Computed values

- monoclinic OsSbS in P2_1/c: DFT-HSE06 theoretical energy band gap 1.87 eV [lab value: band gap 1.2 eV (powder, 300 K, handbook value)]
- tetragonal Na2LiPS4 in P-42m: DD-r2SCANH theoretical energy band gap 6.58 eV
- triclinic AlSi2O5F in P1: DD-r2SCANH theoretical energy band gap 10.62 eV
- tetragonal Tl2PtI4Cl2 in P4_2/mnm: r2SCAN+rVV10 theoretical energy band gap 0.62 eV